DFT results

PBE gives beta-trisilicon tetranitride (started as P63) a ΔE_f of -1.17 eV atom⁻¹. When it is measured, the formation enthalpy is -828 kJ/mol (powder, 298.15 K, fluorine combustion calorimetry).
PBE predicts that Sc2Ge2Se5 [P-3m1] (remark: doubtful: it includes the strain energy of another functional's geometry) has a ΔE_f of -0.99 eV atom⁻¹.
revPBE predicts that rubidium tetrachloroplatinate(II) (Rb₂PtCl₄) [#123] has a ΔE_f of -1.35 eV atom⁻¹.
SCAN gives TiCd [#221] (remark: doubtful: it includes the strain energy of another functional's geometry) a ΔE_f of -0.02 eV atom⁻¹.
PBEsol predicts that NaBiO₂ [#11] (remark: doubtful: it includes the strain energy of another functional's geometry) has a ΔE_f of -1.30 eV atom⁻¹.
SevenNet-l3i5 (machine-learned potential) predicts that ZrWN2 [P-6] has a ΔE_f of -0.73 eV atom⁻¹.
PBE gives CSiO₄ [#216] a ΔE_f of -1.65 eV atom⁻¹.
WC predicts that Sr₂ZrSnO₆ [#87] (remark: doubtful: it includes the strain energy of another functional's geometry) has a ΔE_f of -2.95 eV atom⁻¹.
PBE gives LaYH₆O₆ [#174] (remark: doubtful: it includes the strain energy of another functional's geometry) a ΔE_f of -1.91 eV atom⁻¹.
PET-MAD-S 1.6 (machine-learned potential) gives GaAlAsSb [#25] a ΔE_f of -0.36 eV atom⁻¹.
PET-OMat-S+D3(BJ) (machine-learned potential) predicts that HfPtSe₄ [#10] has a ΔE_f of -0.77 eV atom⁻¹.
WC gives Sr2BiNbO6 [P4/mmm] (remark: doubtful: it includes the strain energy of another functional's geometry) a ΔE_f of -2.32 eV atom⁻¹.
PBEsol gives Sc₂MgCdGa₂O₈ [#6] a ΔE_f of -2.52 eV atom⁻¹.
PBEsol gives Ag₂CuSn [#156] a ΔE_f of 0.16 eV atom⁻¹.
MACE-MPA-0 (machine-learned potential) gives HfCrTiN₃ [#156] (remark: not the ground state) a ΔE_f of -1.34 eV atom⁻¹.
PBEsol gives Pb₂SbNbO₆ [#25] a ΔE_f of -1.53 eV atom⁻¹.
PBE predicts that TaNbP₂ [#44] has a ΔE_f of -0.99 eV atom⁻¹.
PBE predicts that SnSi6C7 [R3m] (remark: doubtful: it includes the strain energy of another functional's geometry) has a ΔE_f of 0.02 eV atom⁻¹.
PBE gives Mg₅HgTe₆ [#156] a ΔE_f of -0.75 eV atom⁻¹.
SevenNet-l3i5 (machine-learned potential) gives trigonal platinum dibismuthide [#157] a ΔE_f of -0.24 eV atom⁻¹.
PW91 gives PbSnO₂S [#123] (remark: doubtful: it includes the strain energy of another functional's geometry) a ΔE_f of -0.89 eV atom⁻¹.
SCAN gives HfZrSi2O8 [C222] (remark: doubtful: it includes the strain energy of another functional's geometry) a ΔE_f of -3.20 eV atom⁻¹.
LDA predicts that rock-salt boron nitride (remark: doubtful: it includes the strain energy of another functional's geometry) has a ΔE_f of -0.13 eV atom⁻¹. In experiments on BN (hexagonal, P63/mmc), the formation enthalpy is -254.4 kJ/mol, or -1.318 eV/atom (298 K).
r2SCAN predicts that Na₂Li₃F₅ [#139] (remark: doubtful: it includes the strain energy of another functional's geometry) has a ΔE_f of -3.06 eV atom⁻¹.
PBE+D3(BJ) predicts that CsHgSb [P63/mmc] has a ΔE_f of -0.44 eV atom⁻¹.
PBEsol gives alpha-GeTe [R3m] a ΔE_f of -0.14 eV atom⁻¹. In experiments on it, the formation enthalpy is -33.4 kJ/mol (298 K).
r2SCAN gives Co₅Rh [#25] a ΔE_f of 0.01 eV atom⁻¹.
MACE-MPA-0 (machine-learned potential) predicts that tetragonal indium(II) telluride [#140] has a ΔE_f of -0.32 eV atom⁻¹. Measurements on it find a formation enthalpy of -71.2 kJ/mol (298.15 K, direct synthesis in a calorimetric bomb).
PBE+U gives NaCrSn₂O₆ [#15] a ΔE_f of -2.06 eV atom⁻¹.
r2SCAN gives W₃Re [#166] (remark: doubtful: it includes the strain energy of another functional's geometry) a ΔE_f of 0.04 eV atom⁻¹.
PBEsol gives NaLaRu₂O₆ [#44] (remark: doubtful) a ΔE_f of -1.80 eV atom⁻¹.
PBEsol gives Ga₃NPAs [#44] a ΔE_f of -0.22 eV atom⁻¹.